1. W₃NbS₄Se₄ (space group Imm2): rVV10 electronic density of states near the Fermi level (within about 0.4 eV) 0.337 states/eV per atom
2. MnP2 (space group P6/mmm): HSE06 hybrid DFT (remark: not the ground state) electronic density of states near the Fermi level (within about 0.4 eV) 0.476 states/eV per atom, largest local magnetic moment (spin contribution) 4.062 Bohr magnetons
3. Mo2InGaO8 (space group Imm2), at 7.5 GPa: WC electronic density of states near the Fermi level (within about 0.4 eV) 0.367 states/eV per atom, spin polarization P close to the Fermi level 35.09 %, largest local magnetic moment (spin contribution) 0.978 Bohr magnetons
4. Ga₈NiCuRh₆ (space group I4/mmm): N12 electronic density of states near the Fermi level (within about 0.4 eV) 0.382 states/eV per atom
5. Tl₅AlAu₆Ba₂ (space group Pm): HISS electronic density of states near the Fermi level (within about 0.4 eV) 0.322 states/eV per atom
6. Co₄Ba₄SiGe₃ (space group I4mm), (001) biaxial strain, ε = -1%: GGA-PBEsol electronic density of states near the Fermi level (within about 0.4 eV) 0.763 states/eV per atom, strain energy 1.340 meV atom⁻¹, direction-averaged in-plane stress σip (positive for tension) -0.803 GPa
7. Ta₃ZrSi₂C₆ (space group P3m1): MS-PBEl electronic density of states near the Fermi level (within about 0.4 eV) 0.252 states/eV per atom
8. BiPb₂Pd₈ (space group C2/m): rev-vdW-DF2 electronic density of states near the Fermi level (within about 0.4 eV) 0.530 states/eV per atom
9. PtCr₂WP (space group P4/mmm): HSE06 hybrid DFT electronic density of states near the Fermi level (within about 0.4 eV) 0.599 states/eV per atom, spin polarization P close to the Fermi level -1.89 %, largest local magnetic moment (spin contribution) 3.280 Bohr magnetons
10. CoPt3 (space group Pm-3m), spins parallel: LDA (VWN) electronic density of states near the Fermi level (within about 0.4 eV) 1.365 states/eV per atom, spin polarization P close to the Fermi level -40.92 %, largest local magnetic moment (spin contribution) 1.866 Bohr magnetons [observed: CoPt3 (Pm-3m): ordered moment = 1.64 μB (for Co, polarized neutron diffraction)]
11. Sr2CaLaNi8 (space group R3m): r2SCAN meta-GGA electronic density of states near the Fermi level (within about 0.4 eV) 0.731 states/eV per atom
12. Ga₄Cu₄Pd₄Ti₂ZrHf (space group I4̄2m), at p = 5 GPa: OFR2 electronic density of states near the Fermi level (within about 0.4 eV) 0.419 states/eV per atom
13. ZnPt₆Co₄Fe (space group Pmm2): HSEsol electronic density of states near the Fermi level (within about 0.4 eV) 0.327 states/eV per atom, spin polarization P close to the Fermi level -31.52 %, largest local magnetic moment (spin contribution) 3.593 Bohr magnetons
14. Ag₅SbO₄Te (space group P4/nmm): TM electronic density of states near the Fermi level (within about 0.4 eV) 0.082 states/eV per atom
15. Ir₁₀TiTa (space group Pmmm), (001) biaxial strain, ε = +2%: LAK electronic density of states near the Fermi level (within about 0.4 eV) 0.707 states/eV per atom
16. ZnIn₅ (space group Pmma): HSE12s electronic density of states near the Fermi level (within about 0.4 eV) 0.386 states/eV per atom
17. WSeTe (space group P1̄), ordered C2/m structure: DFT-LDA electronic density of states near the Fermi level (within about 0.4 eV) 0.286 states/eV per atom
18. TaMoSSe3 (space group P-3m1), at 8 GPa: rVV10 electronic density of states near the Fermi level (within about 0.4 eV) 0.366 states/eV per atom, Hill-averaged shear modulus GH 44.51 GPa, Young's modulus E in the Hill approximation 115.9 GPa, elastic constant C11 201.3 GPa, elastic constant C12 72.97 GPa, elastic constant C13 45.41 GPa
19. Fe₅Ge₂ (space group Ibam), (001) biaxial strain, ε = -2%: r2SCAN meta-GGA (remark: doubtful: it relaxed to a cell whose proportions differ from the given one's by over 8%) electronic density of states near the Fermi level (within about 0.4 eV) 0.603 states/eV per atom, spin polarization P close to the Fermi level -39.03 %, largest local magnetic moment (spin contribution) 2.796 Bohr magnetons, strain energy 8.351 meV atom⁻¹, direction-averaged in-plane stress σip (positive for tension) -4.519 GPa
20. LaMnSiN (space group P4/nmm), spins alternating (110) planes: HSE06 hybrid DFT electronic density of states near the Fermi level (within about 0.4 eV) 0.188 states/eV per atom, largest local magnetic moment (spin contribution) 3.061 Bohr magnetons
21. Fe₆C₃N₂ (space group R3̄m): MGGAC electronic density of states near the Fermi level (within about 0.4 eV) 0.816 states/eV per atom
22. SnTi₈GeN₄O₂ (space group Imm2), (001) biaxial strain, ε = -3.6%: HSE06 hybrid DFT electronic density of states near the Fermi level (within about 0.4 eV) 0.380 states/eV per atom
23. Ga₃In₃NSb₅ (space group Pmm2): TPSS electronic density of states near the Fermi level (within about 0.4 eV) 0.450 states/eV per atom
24. TiFeN (space group P4/nmm), spins up-up-down-down: r2SCAN meta-GGA electronic density of states near the Fermi level (within about 0.4 eV) 0.564 states/eV per atom, largest local magnetic moment (spin contribution) 2.415 Bohr magnetons